Computed values

ilmenite-type zinc metasilicate [R-3, No. 148]
functional: PBEsol
average volume per atom: 9.0 Å³/atom
lab value: ZnSiO3 (C2/c): volume = 11.05 Å³/atom (diffraction)

Fe4InTi [F-43m, No. 216], neutral Ti-site vacancy, 24 atoms per supercell
functional: r2SCAN
remark: doubtful
N(E) within ~0.4 eV of EF: 0.715 states/eV per atom
spin polarisation of the electronic states near the Fermi level: -33.07 %
total spin moment ms of the cell: 34.53 μB
maximum atom-resolved spin moment: 2.551 μB

Bi2FeO6Ti [R3, No. 146]
functional: HSE06
calculated largest eigenvalue gap in the neighborhood of the Fermi level: 2.301 eV
calculated energy separation between the highest filled and lowest empty states: 2.301 eV
maximum atom-resolved spin moment: 3.546 μB

(001) Ca3Ir2Zn3 surface [Cmcm, No. 63], 7.4 Å thin film
functional: r2SCAN
N(E) within ~0.2 eV of EF: 0.164 states/eV per atom

As2Co2Ni3, (010)-oriented film, film thickness ~11 Å, plane indexed on the ordered lattice, Fe replacing the outermost Co atoms
functional: PBEsol
work function: 4.16 eV

Pd3S2Sn2 [I213, No. 199], Bi-on-Sn substitution, 1-in-8 replacement
functional: r2SCAN
N(E) within ~0.4 eV of EF: 0.309 states/eV per atom

Sr2Rh5Ge4 [Fmmm], neutral Ge vacancy, 33-atom cell, from the pure elements
functional: PBEsol
E_f: 2.76 eV

Cl6LiSbTl2 [C2/m, No. 12], Sn-on-Sb substitution, 1-in-4 replacement
functional: PBEsol
total spin moment ms of the cell: 1 μB
maximum atom-resolved spin moment: 0.276 μB

(110) Au4MnY surface [P4/mmm, No. 123], 5.0 Å thin film
functional: r2SCAN
surface formation energy: 0.90 J m-2

Pt2Sn3 [P63/mmc, No. 194], Cu-on-Pt substitution, x_Cu = 8.33%
functional: vdW-DF3-opt2
N(E) within ~0.4 eV of EF: 0.321 states/eV per atom

AsS3Sc4 [I4/mmm, No. 139], neutral Sc-site vacancy (next to 1 As and 5 S), 32-atom supercell, elemental reference states
functional: MS0
remark: doubtful: it includes the strain energy of another functional's geometry
E_f: 0.94 eV

AgCuHgGeTe4 [I-4], Na substituting for Hg, 1 in 5
functional: PBEsol+D3(BJ)
remark: doubtful: it includes the strain energy of another functional's geometry
substitutional energy: -0.65 eV